compound & space group & system & theory & computed E$_{g}$ [eV] & measured \\
\hline
Ca2NI & R-3m & (11-20) surface, 5.6 Å film & HSE06@PBE & 1.54 & - \\
HfTa$_{2}$C$_{3}$ & I4/mmm & (001) slab, 20.2 Å thick film & DFT (r2SCAN) & 0.00 & - \\
Cd$_{2}$Hg$_{3}$ZnTe$_{6}$ & Cm & (010) slab, 6.7 Å thick film & DFT (r2SCAN) & 1.80 & - \\
Si$_{2}$As$_{3}$PO$_{14}$ & P1 & - & hybrid DFT (HSE06) & 4.67 & - \\
hexagonal niobium disilicide & - & - & WC & 0.00 & band gap = 0 eV (a metal, no gap) \\
ZnGe$_{2}$SiTe$_{2}$ & R3m & atomically thin sheet, 2-layer stack & PBE+D3(BJ) & 0.00 & - \\
GaAlNP & P3m1 & (11-20) surface, 8.9 Å film & hybrid DFT (HSE06) & 1.42 & - \\
Cu2O & Pn-3m & (111) surface, 9.9 Å film & hybrid DFT (HSE06) & 1.84 & bulk Cu2O (Pn-3m): band gap = 2.1 eV (298 K) \\
elemental mercury & - & (101) thin film, roughly 12 Å in thickness, outermost Hg sites occupied by Zn & WC & 0.00 & - \\
SnSiO4 & Cmmm & (010) surface, 9.7 Å film & DFT (PBE) & 1.28 & - \\
gold & - & (111) slab, 14.2 Å thick film & DFT-LDA & 0.00 & bulk Au (Fm-3m): band gap = 0 eV (a metal, no gap) \\
WSSe & P-3m1 & - & PBE+D3(BJ) & 0.22 & WSSe (P3m1): optical gap = 1.9 eV (film, 1 layer, 0 K, photoluminescence) \\